With r2SCAN+rVV10, we obtain for RbCrTe2 [R3m] a V/N of 31 Å³/atom.
Calculations on rhombohedral Ca2Ag12Ga5 [R-3m] with r²SCAN yield a V/N of 19 Å³/atom.
Calculations on trigonal K3Be2PaO6 [P-3m1] with r²SCAN yield a V/N of 16 Å³/atom.
With r2SCAN+rVV10, we obtain for rhombohedral Hg3HfO2F6 [R-3m] a V/N of 15 Å³/atom.
With r²SCAN, we obtain for tetragonal Ni15Zn4Ge [P4/mmm] a V/N of 11 Å³/atom.
With r2SCAN+U+rVV10, we obtain for Cs2TlWCl6 [Fm-3m] a V/N of 32 Å³/atom.
Calculations on HfAu4 [Pnma] with r²SCAN yield a V/N of 18 Å³/atom.
Calculations on trigonal BaCaNiF6 [P-31c] with r2SCAN+U yield a V/N of 17 Å³/atom.
With r²SCAN, we obtain for cubic AgZr2S4 [Fd-3m] a V/N of 22 Å³/atom.
With r²SCAN, we obtain for tetragonal YPd6Sb [P4/mmm] a V/N of 17 Å³/atom.
Calculations on rhombohedral K4Ce3ThS8 [R-3m] with r2SCAN+rVV10 yield a V/N of 28 Å³/atom.
With r²SCAN, we obtain for V2Rh3 [Immm] a V/N of 14 Å³/atom.
Calculations on orthorhombic Ca2Au3In5 [Cmc2_1] with r²SCAN yield a V/N of 23 Å³/atom.
Calculations on triclinic NaPb2PuBr8 [P-1] with r2SCAN+rVV10 yield a V/N of 34 Å³/atom.
With r²SCAN, we obtain for tetragonal LuPt2Si2 [I4/mmm] a V/N of 17 Å³/atom. In the lab, it shows a volume of 16.67 Å³/atom (diffraction).
With r²SCAN, we obtain for monoclinic Y4Zn [C2/m] a V/N of 29 Å³/atom.